Simulation summary

ordered CuGa0.5Al1.5 in P-4m2 / GAM / formation energy from the elements 0.28 eV per atom
zinc-blende MgSe in F-43m / SCAN0 / theoretical band-gap energy 4.66 eV [measured: band gap 4.05 eV (zinc blende, 300 K)]
rocksalt strontium oxide in Fm-3m / PET-MAD-S 1.6 (machine-learned potential) / volume per atom 17.2 Å3/atom [measured: volume 14.99 Å³/atom (diffraction)]
Co8MoCr in P4/m / BEEF-vdW (remark: doubtful) / density of states N(E) averaged over approximately E_F ± 0.2 eV 1.401 states/eV per atom / spin polarisation of the electronic states near the Fermi level -44.20 % / largest local magnetic moment (spin contribution) 1.546 μ_B
K3BAsP in Cc / BEEF-vdW / average electron effective mass 0.55 m0
Ga2S3 (gallium(III) sulfide) in I41md / PET-OMat-S (machine-learned potential) / volume per atom 25.4 Å3/atom [measured: Ga2S3 (Cc): volume 21.34 Å³/atom (294 K, diffraction)]
tetragonal magnesium fluoride, +4.5% shear strain between [001] and [110] / HSE06@PBE / theoretical smallest valence-to-conduction band gap at the same k-point 9.314 eV [measured: unstrained MgF2 (P42/mnm): band gap 12.4 eV (reflectance)]
MoNAs in C2/m / GGA-PBEsol / volume per atom 13.5 Å3/atom
NiLaSb2 in P4/nmm, +0.5% biaxial strain in the (110) plane / GGA-PBEsol / volume per atom 23.8 Å3/atom
CaSnO3 in Cmcm, -1% uniaxial strain along [100] / r2SCAN+D3(BJ)-ATM / energy relative to the unstrained structure 1.342 meV per atom / tension-positive uniaxial stress -3.577 GPa
InAgZr2 in P4/mmm / r²SCAN / density of states N(E) averaged over approximately E_F ± 0.2 eV 0.787 states/eV per atom / average v_F 3.588 10⁵ m/s / Drude plasma energy ħω_p averaged over directions 4.248 eV / in-plane Drude plasma frequency 4.636 eV / Drude plasma energy ħω_p along the c axis 3.340 eV / ρ × λ (directional average) 12.86 10⁻¹⁶ Ω m²
full-Heusler AlNi2Mn / TM / net spin moment 1.07 Bohr magnetons per atom